First-principles data

* MgHfMn2 in Cm: r2SCAN calculated band gap 0.00 eV
* SrZr3N3S2F in Amm2: HSE06 calculated band gap 2.16 eV
* quartz-type BO4P: r2SCAN calculated band gap 8.07 eV
* La2NiS6Zn in P21/c: r²SCAN+rVV10 calculated band gap 0.85 eV
* CuFe2S2Se2Tl in I-4m2: r2SCAN calculated band gap 0.54 eV
* CoF6Hg in Fm-3m: HSE06 calculated band gap 2.10 eV
* HfMn3N5Sr in Cmc21: r2SCAN calculated band gap 0.19 eV
* MnO6SrZr2 in R3: r²SCAN+U calculated band gap 3.70 eV
* CMgMo2N2 in R-3m: HSE06 calculated band gap 0.00 eV
* AlLaS5Si in Pbca: r²SCAN+rVV10 calculated band gap 3.06 eV
* BOs5Re4 in P-3m1: r2SCAN calculated band gap 0.00 eV
* Lu2MgNO5Ta in P21: r²SCANh calculated band gap 3.55 eV
* CrSbS3 in Pnma: HSE06 calculated band gap 1.71 eV; vs experiment: band gap = 0.9 eV (resistivity against temperature)
* OSi2Ti5 in Cmcm: r2SCAN calculated band gap 0.00 eV
* PbAu2O5 in C2/c: r²SCAN+rVV10 calculated band gap 0.87 eV
* TaGaC in P-3m1: r2SCAN calculated band gap 0.00 eV
* Mn3O5Y in P3m1: HSE06 calculated band gap 1.56 eV
* Au2O5PtZr in Pmn21: r2SCAN calculated band gap 0.00 eV
* AlNO4 in P21/c: r²SCAN+rVV10 calculated band gap 3.97 eV
* Ba3InN4Sc in C2/c: r2SCAN calculated band gap 0.00 eV
* Cs2F6Pt in P-3m1: r2SCAN calculated band gap 3.27 eV
* CMgN2 in I-42d: GW (G₀W₀@r²SCAN) calculated band gap 5.83 eV
* BaO6PrSbZn in Pc: r2SCAN (remark: 4f levels left out) calculated band gap 2.98 eV
* Sc2(CN2)3 in R-3c: r2SCAN calculated band gap 3.68 eV
* AuBiRb2 in Cmcm: HSE06 calculated band gap 1.33 eV
* beta-O2Te: r²SCAN+D4 calculated band gap 2.63 eV; vs experiment: optical gap = 3.7 eV (optical absorption)
* Mn3Ni7Th2 in P-62m: r2SCAN calculated band gap 0.00 eV
* ScSnSbS5 in P21/m: HSE06+D3 calculated band gap 1.27 eV
* Bi2GaSnTe6 in P3m1: r²SCAN+rVV10 calculated band gap 0.00 eV
* B4Bi7CoO18 in P1: HSE06 calculated band gap 2.58 eV
* Al2HfSe5 in R3m: r²SCAN+rVV10 calculated band gap 0.93 eV
* AcTe2Tl in Fm-3m: HSE06 with spin-orbit coupling calculated band gap 0.97 eV